{"formula": "Al4Ga2AsP5", "sg": "P1", "xc": "B1WC", "remark": "doubtful: it includes the strain energy of another functional's geometry", "mixing energy relative to Ga6AsP5 and Al6AsP5 in the R3 structure [meV atom⁻¹]": 3.544}
{"formula": "NaAgF4", "sg": "I4/mcm", "case": "neutral antisite Na on the Ag sublattice, vs. pure elements, 24 atoms/cell", "xc": "MACE-MPA-0 (machine-learned potential)", "remark": "doubtful: the cell, or its vacuum, may be too small for this result", "formation enthalpy [eV]": -0.3}
{"formula": "Sc3Pt2", "sg": "P-3m1", "xc": "r²SCAN", "volume per atom [Å³ per atom]": 20}
{"formula": "Li2PbO3", "sg": "C2/c", "xc": "HSE06", "lattice parameter along the a axis [Å]": 5.426, "cell parameter along the b axis [Å]": 9.220, "unit-cell parameter c [Å]": 5.472, "mass density [g cm⁻³]": 7.010, "mean nearest-neighbour distance [Å]": 2.125, "conventional unit cell angle β [deg]": 111.3, "experimental value": "a = 5.45, b = 9.26, c = 5.48 Å (on the paper's own axes)"}